DFT (PBEsol) run on HgAlGaS₄ (space group P2, no. 3), (2,2) superlattice finished: volume per atom = 22.2 Å³/atom
DFT (PBEsol) run on TaSnS₂ (space group P6₃/mmc, no. 194) finished: volume per atom = 20.4 Å³/atom; vs experiment: volume 20.49 Å³/atom (diffraction)